Computed values

Q: What does PET-MAD-S 1.6+D3(BJ) (machine-learned potential) give for In₇NP₆ (#119)?
A: The min. optical phonon freq. at Γ (imag. as negative) is 42.90 cm^-1.

Task: estimate the DFT-PBEsol result for CdHf₄C₃ (#194).
Answer: formation energy per atom -0.8 eV/atom

Task: estimate the DFT (r2SCAN) result for TiAl3-type Pd₃Ta (uniaxial [100] strain of +2.4%).
Answer: atomic volume 15 Å³/atom
In the lab, unstrained Pd3Ta (I4/mmm) shows a volume of 15.01 Å³/atom (diffraction).

Task: estimate the LAK result for AgSrCl₆ (#166) (remark: doubtful: it includes the strain energy of another functional's geometry).
Answer: formation energy per atom -1.2 eV/atom